At the HSE06 level, monoclinic TlAg2CaCl8 (space group P2/m, no. 10) shows a calculated direct band gap of 0.57 eV and a calculated fundamental gap including spin–orbit effects of 0.57 eV.
According to r2SCAN+rVV10, orthorhombic BaSc2Te4 (space group Pnma, no. 62) has a calculated direct band gap of 0.66 eV and a calculated fundamental gap including spin–orbit effects of 0.44 eV.
At the HSE06 level, monoclinic Mn4FeO8 (space group C2/m, no. 12) shows a calculated direct band gap of 1.93 eV.
At the r2SCAN+rVV10 level, orthorhombic Ca3GeSe4 (space group Pmm2, no. 25) shows a calculated direct band gap of 1.26 eV.
At the HSE06 level, tetragonal NaBiMoReO8 (space group I-4, no. 82) shows a calculated direct band gap of 1.72 eV.
At the r2SCAN+rVV10 level, monoclinic NpS2Br2 (space group C2/m, no. 12) shows a calculated direct band gap of 1.06 eV and a calculated fundamental gap including spin–orbit effects of 0.96 eV.
At the HSE06 level, monoclinic C13SbN2H11Br2 (space group Cm, no. 8) shows a calculated direct band gap of 2.98 eV, a calculated fundamental gap including spin–orbit effects of 2.85 eV and a calculated lowest direct energy gap with spin–orbit effects of 2.95 eV.
According to HSE06, Rb2Pb2Ti2O7 (space group P-3m1) has a calculated direct band gap of 4.58 eV, a calculated fundamental gap including spin–orbit effects of 4.15 eV and a calculated lowest direct energy gap with spin–orbit effects of 4.24 eV.
At the HSE06 level, vacancy-ordered double perovskite rubidium hexachlorotellurate (space group Fm-3m, no. 225) shows a calculated direct band gap of 3.45 eV, a calculated fundamental gap including spin–orbit effects of 3.06 eV and a calculated lowest direct energy gap with spin–orbit effects of 3.34 eV. Experiment gives Rb2TeCl6 (Fm-3m) an optical gap of 2.38 eV (300 K, diffuse reflectance).
According to HSE06, rhombohedral ordered Ga0.5Al0.5Sb (space group R3m, no. 160) has a calculated direct band gap of 1.05 eV, a calculated fundamental gap including spin–orbit effects of 0.82 eV and a calculated lowest direct energy gap with spin–orbit effects of 0.82 eV.
According to HSE06, rhombohedral AgBi2VO6 (space group R3, no. 146) has a calculated direct band gap of 2.77 eV, a calculated fundamental gap including spin–orbit effects of 2.42 eV and a calculated lowest direct energy gap with spin–orbit effects of 2.53 eV.
At the GW (G₀W₀@r2SCAN) level, orthorhombic ZnBeSe2 (space group Pmn21, no. 31) shows a calculated direct band gap of 3.89 eV, a quasi-particle pole strength at the valence band top of 0.80, a Z factor at the conduction band edge of 0.82, a calculated fundamental gap including spin–orbit effects of 3.81 eV and a calculated lowest direct energy gap with spin–orbit effects of 3.81 eV.
At the HSE06 level, C10H12N4O (space group P2/c) shows a calculated direct band gap of 2.47 eV and a calculated fundamental gap including spin–orbit effects of 2.42 eV.
At the HSE06 level, tetragonal Nd2Zr2O5S2 (space group I4/mmm, no. 139) (remark: 4f levels left out) shows a calculated direct band gap of 3.31 eV.
At the HSE06 level, rhombohedral KAcTe2 (space group R-3m, no. 166) shows a calculated direct band gap of 2.97 eV, a calculated fundamental gap including spin–orbit effects of 2.20 eV and a calculated lowest direct energy gap with spin–orbit effects of 2.67 eV.
At the r2SCAN level, tetragonal TlLa5S8 (space group I-4, no. 82) shows a calculated direct band gap of 2.07 eV and a calculated fundamental gap including spin–orbit effects of 1.70 eV.
According to r2SCAN+rVV10, orthorhombic Cs4SeF2 (space group Cmcm, no. 63) has a calculated direct band gap of 2.45 eV.
At the HSE06 level, triclinic C28H28O2P2 (space group P-1, no. 2) shows a calculated direct band gap of 5.06 eV and a calculated fundamental gap including spin–orbit effects of 5.06 eV.
According to HSE06, monoclinic MgMn3(P2O7)2 (space group P21/c, no. 14) has a calculated direct band gap of 4.99 eV.
At the HSE06 level, orthorhombic molybdenum difluoride dioxide (MoO2F2) (space group Cmcm, no. 63) shows a calculated direct band gap of 5.49 eV and a calculated fundamental gap including spin–orbit effects of 4.30 eV.
According to HSE06, cubic HgAl2S4 (space group Fd-3m, no. 227) has a calculated direct band gap of 2.37 eV, a calculated fundamental gap including spin–orbit effects of 2.33 eV and a calculated lowest direct energy gap with spin–orbit effects of 2.33 eV.
At the HSE06 level, rhombohedral ZrSnO3 (space group R-3, no. 148) shows a calculated direct band gap of 3.80 eV, a calculated fundamental gap including spin–orbit effects of 2.92 eV and a calculated lowest direct energy gap with spin–orbit effects of 3.71 eV.
At the HSE06 level, Rb2Np3ZrO12 (space group R-3m) shows a calculated direct band gap of 3.51 eV.
At the GW (G₀W₀@r2SCAN) level, triclinic cobalt pyroborate (Co2B2O5) (space group P-1, no. 2) shows a calculated direct band gap of 4.02 eV, a calculated fundamental gap including spin–orbit effects of 3.96 eV, a quasi-particle pole strength at the valence band top of 0.69 and a Z factor at the conduction band edge of 0.68.
At the HSE06 level, monoclinic copper(II) chromate (CuCrO4) (space group C2/c, no. 15) shows a calculated direct band gap of 2.86 eV.
At the HSE06 level, monoclinic YUSe4 (space group C2/m, no. 12) shows a calculated direct band gap of 1.77 eV.
At the r2SCAN level, orthorhombic CuPdSbS3 (space group P212121, no. 19) shows a calculated direct band gap of 0.70 eV and a calculated fundamental gap including spin–orbit effects of 0.67 eV.
At the HSE06 level, K2InPuBr6 (space group P21/c) shows a calculated direct band gap of 2.66 eV.
At the HSE06 level, orthorhombic RbCaScF6 (space group Imma, no. 74) shows a calculated direct band gap of 8.12 eV and a calculated fundamental gap including spin–orbit effects of 8.09 eV.
According to HSE06, Rb3AgBe2F8 (space group P-3m1) has a calculated direct band gap of 5.91 eV and a calculated fundamental gap including spin–orbit effects of 5.82 eV.
At the HSE06 level, tetragonal PdSb2O4 (space group P4/ncc, no. 130) shows a calculated direct band gap of 1.45 eV, a calculated fundamental gap including spin–orbit effects of 1.16 eV and a calculated lowest direct energy gap with spin–orbit effects of 1.47 eV.
At the HSE06 level, Na2DyHoS4 (space group P2/m) (remark: 4f levels left out) shows a calculated direct band gap of 3.21 eV.